DFT results

compound & symmetry & case & functional & remark & mean atomic volume [Å3/atom] & experiment \\
\hline
N1 Ti6 Y2 & P$\bar{3}$m1 & 1.5 GPa & HSE06 hybrid DFT & - & 18.5 & - \\
Pb5 Se4 Te1 & Immm & - & DFT (PBEsol) & - & 29.4 & - \\
SrCaPt6In4 & P6/mmm & - & HSE06 hybrid DFT & - & 20.7 & - \\
C4 O2 Se4 & P2$_1$/c & (010) plane strained biaxially by +0.75% & r2SCAN+D3(BJ) & - & 19.2 & - \\
Cu1 F1 O2 & C222$_1$ & (001) plane strained biaxially by -2% & r2SCAN+D3(BJ) & - & 10.0 & - \\
Sc8BiSbTe6 & Fmm2 & - & DFT (PBEsol) & - & 25.0 & - \\
Cl6 Ga1 Ti1 & R$\bar{3}$ & - & DFT (PBEsol) & - & 21.5 & - \\
Al1 As3 Ga3 Sb1 & R3m & - & N12 & - & 23.9 & - \\
monteponite (CdO) & - & - & r2SCAN+rVV10 & - & 13.0 & volume 12.94 Å³/atom (diffraction) \\
Al4 Cu5 Pt1 & P3m1 & - & HSE06 hybrid DFT & - & 13.9 & - \\
F6 Hg1 Mo1 & R$\bar{3}$m & - & rev-vdW-DF2 & doubtful & 18.2 & - \\
Cd1 Hg2 Mg1 Se4 & P3m1 & ordered, space group P3m1, 40% unlike pairs & PET-OMat-S (machine-learned potential) & - & 29.6 & - \\
C$_7$H$_5$As & Pc & - & rVV10 & - & 12.2 & - \\
Ga1 Mg2 & P$\bar{6}$2m & - & DFT (PBEsol) & - & 19.6 & Ga1 Mg2 (P-62c): volume 20.15 Å³/atom (diffraction) \\
wurtzite AlAs & P63mc & -1% uniaxial strain along [0001] & PBEsol+D3 & - & 22.8 & unstrained AlAs (F-43m): volume 22.67 Å³/atom (diffraction) \\
Ca1 Nb1 O2 & R$\bar{3}$m & - & r2SCAN meta-GGA & - & 11.8 & - \\
Ag2 Ge1 Ni1 Se4 & I$\bar{4}$ & spin-polarized, FM & DFT (PBEsol) & - & 23.0 & - \\
Sn3Ge7Pb2 & Cm & - & optB88-vdW & - & 30.2 & - \\
Ca3Sc3Sn2TaO14 & P321 & - & DFT (PBEsol) & - & 13.8 & - \\
V2FeCo & P4/mmm & - & DFT (PBEsol) & - & 11.5 & - \\
Cu9 In1 Sn2 & P$\bar{6}$m2 & - & PET-OMat-S (machine-learned potential) & - & 15.5 & - \\
Ca2 Ga6 Ge1 Si1 & Amm2 & - & DFT (PBEsol) & - & 19.8 & - \\
C$_6$H$_8$N$_2$S$_2$ & P2$_1$/c & 4.5 GPa & r2SCAN+D3(BJ)-ATM & - & 8.7 & - \\
Kr & Fm-3m & at 4 GPa & r2SCAN+D3(BJ) & - & 32.3 & - \\